Calculated properties

BaMn₂Bi₂ (I4/mmm, No. 139), at 1 GPa by HSE06 => volume per atom 29.9 Å³ per atom
A15 Nb₃Sn (Pm3̄n, No. 223) by LDA => volume per atom 18.1 Å³ per atom; vs experiment: volume = 18.33 Å³/atom (diffraction)